Within GLLB-SC, CdHgS2 in #8 (under uniaxial strain of +0.5% in the [100] direction) is found to have a calculated smallest direct gap of 1.089 eV.
ZrTaV2N4 in R-3m was studied in PBEsol, where its volume equals 9.8 Å³/atom.
orthorhombic barium titanium oxide was studied in LAK, where its volume equals 13.5 Å³/atom. Measurements on it find a volume of 12.87 Å³/atom (diffraction).
Within HSE06@PBE, rock-salt LiCl in Fm-3m (+2.4% biaxial strain in the (110) plane, other dimensions held) is found to have a calculated band gap of 7.51 eV. Measurements on unstrained LiCl (NaCl structure, Fm-3m) find a band gap of 9.4 eV.
Sn5O6 in #14 (under uniaxial strain of +2% in the [001] direction) was studied in PBE+D3(BJ), where its lattice constant a equals 13.41 Å, its lattice constant b equals 4.820 Å, its lattice constant c equals 5.980 Å, its density equals 5.933 g/cm³, its mean distance to the nearest neighbour equals 2.098 Å and its shortest distance from Sn to its first shell of neighbours equals 2.094 Å.
Within PBEsol+U, GdGaAl2O6 in #8 is found to have a net moment of 0.70 μB/atom.
Within PET-OMat-S (machine-learned potential), Cs3KAg2Sb2 in Pm is found to have a bulk modulus of 13 GPa.
RbBr (rubidium bromide) in #225 (at the lattice parameters of RbI) was studied in r2SCAN, where its mean distance to the nearest neighbour equals 3.702 Å and its mean distance from the Br site to its 6 nearest neighbours equals 3.702 Å.
PdNiSi2 in #11 ((001)-plane biaxial strain: +1.5%) was studied in PBE, where its longest distance from Pd to its first shell of neighbours equals 2.864 Å and its strain normal to the (001) plane equals -1.545 %.
Ti4RhAl7 in #47 was studied in PET-OMat-S (machine-learned potential), where its lowest optical phonon at the zone centre (negative if imaginary) equals 91.53 cm⁻¹.
Sc5InN6 in C2/m (+1.6% biaxial strain in the (001) plane, other dimensions held) was studied in PBE, where its mean distance to the nearest neighbour equals 2.259 Å, its shortest distance from N to its first shell of neighbours equals 2.225 Å and its longest distance from N to its first shell of neighbours equals 2.368 Å.
GeTe2O6 in #14 was studied in PBE, where its calculated band gap equals 3.80 eV.